| Formula | Space group | System | Method | Remark | Result | measured |
|---|---|---|---|---|---|---|
| Co2MoRu7 | Cm, #8 | - | PBEsol | - | density of states within about 0.4 eV of the Fermi level 1.034 states/eV per atom | - |
| Nb3Se2 | Fmmm | - | r2SCAN+D3(BJ) | doubtful: the average over energy may be far from the value at the Fermi level itself, and can even change the other way | density of states within about 0.4 eV of the Fermi level 0.493 states/eV per atom | - |
| InTa3 (1 1 0) surface | P4/mmm, #123 | 12.1 Å film | BLYP | - | density of states within about 0.2 eV of the Fermi level 0.772 states/eV per atom | - |
| AgLa2Si3 | P-6m2, #187 | O_i^{×}, 24-atom cell, from the pure elements | HSE06 | doubtful: it includes the strain energy of another functional's geometry | defect formation energy -3.5 eV | - |
| open-framework silicon (Si24) | - | - | LAK | - | calculated widest gap near the Fermi level 1.036 eV; calculated gap between filled and empty levels 1.036 eV | band gap 1.29 eV (powder, optical absorption edge) |
| IPtSr2 (0 0 1) surface | P21/m, #11 | 9.0 Å film | HSE06 | doubtful: it includes the strain energy of another functional's geometry | surface energy 0.1 J/m² | - |
| C4K3N4O2Tc | P-1, #2 | - | r2SCAN | - | lattice constant a 6.291 Å; lattice constant b 6.973 Å; lattice constant c 7.451 Å | - |
| VSe2N3Cl2 | P-1 | - | r2SCAN+D3(BJ) | - | energy of formation -0.2 eV per atom | - |
| Al8Fe5 | I-43m, #217 | Co_Fe (12-fold site), 1 in 10 | HSE06 | doubtful: it includes the strain energy of another functional's geometry | substitution energy -0.4 eV | - |
| Ag4Au2MgPd | Fmmm, #69 | - | PET-OMat-S (machine-learned potential) | - | volume 17 Å³ per atom | - |
| NSn3Zr5 | P63/mcm, #193 | Zr_i^{×}, 36-atom cell, from the pure elements | PBEsol | - | defect formation energy 5.2 eV | - |
| KGaPo2 | I4/mcm | (101) surface, 5.5 Å film | HISS | - | ionization potential 4.8 eV | - |
| MgYAl | P31m | Ge substituting for Al (next to 3 Mg and 6 Y), 1 in 9 | HSE06 | - | density of states within about 0.4 eV of the Fermi level 0.321 states/eV per atom | - |
| CrN7Zr6 | R-3m, #166 | - | r2SCAN | - | lattice constant a 3.210 Å; lattice constant c 54.55 Å | - |
| MoSn3Te10V | Cm, #8 | - | r2SCAN | - | calculated band gap 0.0 eV | - |
| Sr2PtZn | Amm2 | - | PBEsol | - | energy of formation -0.5 eV per atom | - |